According to SevenNet-l3i5 (machine-learned potential), WGe2 (space group I4/mmm) (-2% biaxial strain parallel to (001)) has a volume of 15.0 Å3/atom.
According to r2SCAN+D3(BJ)+SOC, Ag2HgGeTe4 (space group I-4) (+0.75% biaxial strain parallel to (001)) has a volume of 31.8 Å3/atom.
At the DFT-PBEsol level, β-RuP4 shows a volume of 15.3 Å3/atom. Experiment gives it a volume of 15.44 Å³/atom (diffraction).
According to DFT-PBEsol, Cr2AlB (space group P63/mmc) (-1.6% uniaxial strain along [11-20]) has a volume of 11.0 Å3/atom.
According to DFT (r2SCAN), Ba2N2H (space group C2/c) has a volume of 20.8 Å3/atom.
At the hybrid DFT (HSE06) level, Mg2PdPtH8 (space group C2/m) shows a volume of 9.4 Å3/atom.
According to PET-OMAD-S (machine-learned potential), CaRuAl2 (space group P4/mmm) has a volume of 17.8 Å3/atom.
At the optB88-vdW level, LuMoO4Br (space group P-1) shows a volume of 17.4 Å3/atom.